Computed values

[RPBE] face-centered cubic Au: C44 = 32.83 GPa, polycrystalline Poisson's ratio ν (Hill average) = 0.421, polycrystalline longitudinal sound velocity = 2.895 km s⁻¹, v_t (polycrystal) = 1.072 km s⁻¹, Debye temperature derived from elastic moduli = 136.2 K [observed: C44 42 GPa (fcc, 298 K), Poisson's ratio 0.44 (annealed), longitudinal speed of sound 3.24 km/s (polycrystal, 295 K), transverse speed of sound 1.2 km/s (approximate), Debye temperature 165 K (low-temperature value)]
[PBEsol] BiMn2SbO6 (R3, rhombohedral), +0.75% (0001) biaxial strain: mean atomic volume = 12.2 A^3/atom
[PET-OMat-S (machine-learned potential)] Nb2CoCuSn2 (P3m1, trigonal), under uniaxial strain of +1.5% in the [1-100] direction: E_strain = 1.527 meV per atom, uniaxial stress σ (positive in tension) = 1.846 GPa
[r2SCAN+rVV10] AsSbSeTe2 (R3m, rhombohedral): electron effective mass m* = 0.35 m_0